ScAuGe (P63mc): theory against experiment

Lattice constant a
- calculated, GGA-PBE: 4.365 Å
- calculated, r²SCAN: 4.325 Å
- calculated, GGA-PBEsol: 4.31 Å
- measured: 4.308 Å (Guinier powder X-ray diffraction)
- measured: 4.308 Å (X-ray diffraction)

Resistivity at 300 K
- calculated, GGA-PBEsol: 52.8 μΩ cm
- measured: 60 μΩ cm (polycrystal, 300 K)

Lattice constant c
- calculated, GGA-PBE: 6.905 Å
- calculated, GGA-PBEsol: 6.786 Å
- calculated, r²SCAN: 6.916 Å
- measured: 6.846 Å (X-ray diffraction)

Volume
- calculated, GGA-PBE: 19.02 Å³/atom
- calculated, AM05: 18.18 Å³/atom
- calculated, LDA: 17.74 Å³/atom
- calculated, SevenNet-0 (machine-learned potential): 19.12 Å³/atom
- calculated, revPBE: 19.4 Å³/atom
- calculated, HSE: 18.61 Å³/atom
- calculated, WC: 18.28 Å³/atom
- calculated, TPSS: 18.63 Å³/atom
- calculated, PET-OMat-S (machine-learned potential): 19.01 Å³/atom
- calculated, r²SCAN+rVV10: 18.42 Å³/atom
- calculated, rev-vdW-DF2: 18.79 Å³/atom
- calculated, MS-PBEl: 18.57 Å³/atom
- calculated, r²SCAN: 18.65 Å³/atom
- calculated, GGA-PBEsol: 18.2 Å³/atom
- measured: 18.34 Å³/atom (diffraction)